{"compound": "cubic SrF2", "space_group": "Fm-3m, No. 225", "system": "+2% biaxial strain in the (110) plane, other dimensions held", "method": "PBE+D3(BJ)+SOC", "remark": "without LO-TO splitting", "highest phonon wavenumber at q = 0 (without LO–TO splitting) [cm⁻¹]": 281, "experimental value": "unstrained SrF2 (fluorite, Fm-3m): highest zone-centre phonon = 383 cm⁻¹ (300 K)"}
{"compound": "hexagonal close-packed Ru", "system": "+3.38% shear strain between [0001] and [1-100]", "method": "GFN1-xTB (tight binding)", "remark": "without LO-TO splitting", "highest phonon wavenumber at q = 0 (without LO–TO splitting) [cm⁻¹]": 209}
{"compound": "AlRu2Ti", "space_group": "P4/mmm, No. 123", "method": "PBE", "remark": "without LO-TO splitting", "highest phonon wavenumber at q = 0 (without LO–TO splitting) [cm⁻¹]": 353}
{"compound": "LaGeSn", "space_group": "I-4m2, No. 119", "method": "MACE-MPA-0 (machine-learned potential)", "remark": "without LO-TO splitting", "highest phonon wavenumber at q = 0 (without LO–TO splitting) [cm⁻¹]": 190}
{"compound": "ThTe3", "system": "nanosheet", "method": "PBEsol", "remark": "without LO-TO splitting", "highest phonon wavenumber at q = 0 (without LO–TO splitting) [cm⁻¹]": 177}
{"compound": "V2MgO6", "space_group": "C2/m, No. 12", "method": "PBEsol", "remark": "without LO-TO splitting", "highest phonon wavenumber at q = 0 (without LO–TO splitting) [cm⁻¹]": 1009, "experimental value": "highest zone-centre phonon = 925 cm⁻¹ (powder, Raman)"}
{"compound": "B2 ZnNi", "method": "PBE", "remark": "without LO-TO splitting", "highest phonon wavenumber at q = 0 (without LO–TO splitting) [cm⁻¹]": 236}
{"compound": "AlSc4N5", "space_group": "R-3m, No. 166", "method": "SevenNet-0+D3(BJ) (machine-learned potential)", "remark": "without LO-TO splitting", "highest phonon wavenumber at q = 0 (without LO–TO splitting) [cm⁻¹]": 750}
{"compound": "BO2N", "system": "nanosheet, +1% uniaxial strain in its plane, at right angles to a shortest lattice vector", "method": "PBEsol", "remark": "without LO-TO splitting", "highest phonon wavenumber at q = 0 (without LO–TO splitting) [cm⁻¹]": 1326}
{"compound": "Zn2Mg2S3Se", "space_group": "P3m1, No. 156", "method": "PBE", "remark": "without LO-TO splitting", "highest phonon wavenumber at q = 0 (without LO–TO splitting) [cm⁻¹]": 384}
{"compound": "Ge3Si5C5Sn3", "space_group": "R3m, No. 160", "method": "PET-OMat-S (machine-learned potential)", "remark": "without LO-TO splitting", "highest phonon wavenumber at q = 0 (without LO–TO splitting) [cm⁻¹]": 747}
{"compound": "Al3InO6", "space_group": "Pm, No. 6", "method": "SevenNet-l3i5 (machine-learned potential)", "remark": "without LO-TO splitting", "highest phonon wavenumber at q = 0 (without LO–TO splitting) [cm⁻¹]": 1093}